MAX-phase Hf$_2$SnN by MS-B86bl -> D(E) averaged from about 0.2 eV below to about 0.2 eV above E$_F$ 0.371 states/eV per atom
cubic VOs (Pm$\bar{3}$m) by BLYP -> D(E) averaged from about 0.2 eV below to about 0.2 eV above E$_F$ 1.534 states/eV per atom, average v$_F$ 3.431 10⁵ m/s
orthorhombic Ba$_2$Cu$_2$In (Immm), lattice parameters set to Ba$_2$Ag$_2$In values by DFT-PBEsol -> D(E) averaged from about 0.2 eV below to about 0.2 eV above E$_F$ 0.702 states/eV per atom, orientationally averaged unscreened plasma frequency 3.588 eV, ρ × λ (directional average) 18.41 10⁻¹⁶ Ω m²
rhombohedral NiCu (R$\bar{3}$m) by AM05 -> D(E) averaged from about 0.2 eV below to about 0.2 eV above E$_F$ 1.111 states/eV per atom, average v$_F$ 2.678 10⁵ m/s, spin polarization around the Fermi energy -59.48 %, highest spin magnetic moment among all atomic sites 0.404 μ_B
tetragonal WRu$_2$Pt (P4/mmm) by DFT (LDA) -> D(E) averaged from about 0.2 eV below to about 0.2 eV above E$_F$ 0.504 states/eV per atom, average v$_F$ 5.307 10⁵ m/s
Cu2Sb-type manganese aluminum germanide (P4/nmm), biaxial ε$_∥$ = +2%, (110) plane by r²SCAN+rVV10 -> D(E) averaged from about 0.2 eV below to about 0.2 eV above E$_F$ 0.353 states/eV per atom, spin polarization around the Fermi energy 45.05 %, highest spin magnetic moment among all atomic sites 2.713 μ_B, strain energy 10.45 meV/atom, mean in-plane normal stress in the tension-positive convention 5.174 GPa; vs lab value: unstrained MnAlGe (P4/nmm): ordered moment = 1.4 μB (powder, for Mn, neutron diffraction)
orthorhombic CaAl (Cmcm) by DFT-r2SCAN (remark: doubtful: it relaxed to a cell whose proportions differ from the given one's by over 8%) -> D(E) averaged from about 0.2 eV below to about 0.2 eV above E$_F$ 0.493 states/eV per atom, average v$_F$ 5.783 10⁵ m/s
rhombohedral Hf$_2$ZnN (R$\bar{3}$m), biaxial ε$_∥$ = -1.2%, (0001) plane by optB86b-vdW -> D(E) averaged from about 0.2 eV below to about 0.2 eV above E$_F$ 0.436 states/eV per atom, strain energy 4.087 meV/atom, mean in-plane normal stress in the tension-positive convention -3.396 GPa
NbCr3 (Immm) by DFT-PBEsol -> D(E) averaged from about 0.2 eV below to about 0.2 eV above E$_F$ 0.610 states/eV per atom, average v$_F$ 5.160 10⁵ m/s, G$_{VRH}$ 94.74 GPa, VRH-averaged elastic modulus E 251.5 GPa, ν (Hill average) 0.327, polycrystalline longitudinal sound velocity 6.758 km/s
tetragonal TaAgNiCu (I$\bar{4}$m2) by optB88-vdW -> D(E) averaged from about 0.2 eV below to about 0.2 eV above E$_F$ 1.002 states/eV per atom, average v$_F$ 2.016 10⁵ m/s
rock-salt lanthanum monoxide (Fm$\bar{3}$m), biaxial ε$_∥$ = +1.5%, (001) plane by HISS+SOC -> D(E) averaged from about 0.2 eV below to about 0.2 eV above E$_F$ 0.404 states/eV per atom, average v$_F$ 9.013 10⁵ m/s
orthorhombic Zr$_2$HfC$_3$ (Immm) by DFT-HSE06 -> D(E) averaged from about 0.2 eV below to about 0.2 eV above E$_F$ 0.101 states/eV per atom